Computed values

monoclinic Bi4S3Te3 in Cm, +1.5% biaxial strain parallel to (0001); DFT (LDA); calculated smallest direct gap 0.337 eV [experimental value: unstrained Bi2Te1.5S1.5 (alloy, R-3m): band gap 0.2 eV (ARPES at 10-80 K)]
PdPt4Ni3 in I4/mmm; DFT-PBEsol (remark: doubtful); net magnetization 0.5 Bohr magnetons per atom
orthorhombic barium ytterbium nickel oxide (BaYb2NiO5) in Immm, uniaxial strain ε = +0.75% along [001]; DFT-HSE06 (remark: 4f moments left out); net magnetization 0.2 Bohr magnetons per atom
AgCoNi2 in Imm2; DFT-PBEsol; electronic density of states near the Fermi level (within about 0.2 eV) 1.285 states/eV per atom; average band velocity magnitude at EF 2.094 10⁵ m/s; near-EF spin polarization -74.61 %; largest atomic spin magnetic moment 1.721 μ_B
cubic strontium lead oxide (Sr3PbO4) in Pm-3m; DFT-r2SCAN; CBM effective mass 0.35 m_0
triclinic strontium magnesium lead nitride (SrMg3PbN4) in P-1, P1 atomic arrangement with 27% mixed pairs; SCAN (remark: doubtful: it includes the strain energy of another functional's geometry); ΔE relative to the Cm ordered structure (46% unlike pairs) -10.15 meV atom⁻¹
cubic Kr in Im-3m, at 4 GPa; r²SCAN+D3(BJ); V/N 33 A^3/atom
hexagonal palladium germanide (Pd2Ge) in P63/mmc, in the unit cell of Pd2Sn; DFT-r2SCAN; ⟨dNN⟩ 2.690 Å; average Ge-site bond length (11 nearest neighbors) 2.853 Å
tetragonal intermetallic Hf4WMn5 in P4/mmm; DFT-r2SCAN (remark: doubtful); Poisson's ratio νH in the Hill approximation 0.273; longitudinal sound speed in the polycrystalline material 4.482 km/s; transverse sound velocity vt of the polycrystalline aggregate 2.506 km/s; θD^el 333.6 K
orthorhombic intermetallic La3Ni2Sn7 in Cmmm, uniaxial strain ε = -1.6% along [010]; optPBE-vdW; electronic density of states near the Fermi level (within about 0.4 eV) 0.454 states/eV per atom
monoclinic As2Sb2Se3Te3 in Pm; DFT-r2SCAN; D_calc 6.013 g/cm^3; ⟨dNN⟩ 2.678 Å; lattice parameter a 7.562 Å; unit cell dimension b 4.078 Å; c lattice constant 9.552 Å; β angle of the conventional unit cell 108.2 deg
tetragonal praseodymium zinc silicide (Pr2ZnSi) in P4/mmm; SevenNet-0 (machine-learned potential); V/N 25 A^3/atom
Au3Cu in Pmmn, +1.6% biaxial strain in the (001) plane; DFT-HSE06; calculated bandgap energy 0.0 eV [experimental value: unstrained Au3Cu (ordered L1_2, Pm-3m): band gap 0 eV (metallic, no gap)]
monoclinic H4MnO2Cl2 in C2/m; DFT (LDA) (remark: not the ground state); net magnetization 0.6 Bohr magnetons per atom
orthorhombic magnesium mercury zinc selenide (MgHgZn3Se5) in Imm2; WC; calculated bandgap energy 0.9 eV
tetragonal GeS2 in P42/nmc, at 2 GPa; rVV10; calculated bandgap energy 0.8 eV [experimental value: GeS2 (phase not stated) at ambient pressure: band gap 3.4 eV]
monoclinic BiSeI in P21/m, +1% biaxial strain parallel to (100); r²SCAN+D3(BJ); mh* (harmonic average over directions) 3.177 m_0; strain energy 0.851 meV atom⁻¹; half-trace of the in-plane stress tensor (compression negative) 0.381 GPa
monoclinic C7H8O in P21; HSE06+D3(BJ); calculated bandgap energy 4.9 eV
rhombohedral yttrium osmium oxide (Y6OsO12) in R-3; DFT (LDA); electronic density of states near the Fermi level (within about 0.4 eV) 0.235 states/eV per atom; near-EF spin polarization 78.21 %; largest atomic spin magnetic moment 0.852 μ_B
rhombohedral SbTlF6 in R-3; DFT-HSE06; calculated smallest direct gap 5.747 eV
Cu4O3 in I41/amd, -2.4% biaxial strain in the (110) plane, other dimensions held; DFT-r2SCAN; largest atomic spin magnetic moment 0.628 μ_B; strain energy 15.20 meV atom⁻¹; half-trace of the in-plane stress tensor (compression negative) -9.033 GPa [experimental value: unstrained Cu4O3 (I41/amd): ordered moment 0.46 μB (single crystal, for Cu, single-crystal neutron diffraction)]
Zr4Fe2IrRh in P4/mmm; N12; electronic density of states near the Fermi level (within about 0.2 eV) 0.687 states/eV per atom; near-EF spin polarization 28.50 %; largest atomic spin magnetic moment 1.259 μ_B
cubic intermetallic Fe2MnPd in Fm-3m; revTPSS; electronic density of states near the Fermi level (within about 0.2 eV) 0.912 states/eV per atom; average band velocity magnitude at EF 2.773 10⁵ m/s; near-EF spin polarization -65.27 %; largest atomic spin magnetic moment 3.085 μ_B
orthorhombic barium strontium copper phosphide (BaSrCuP2) in Cmc21, -1% biaxial strain parallel to (001); DFT-r2SCAN; electronic density of states near the Fermi level (within about 0.2 eV) 0.559 states/eV per atom; strain energy 1.525 meV atom⁻¹; half-trace of the in-plane stress tensor (compression negative) -0.827 GPa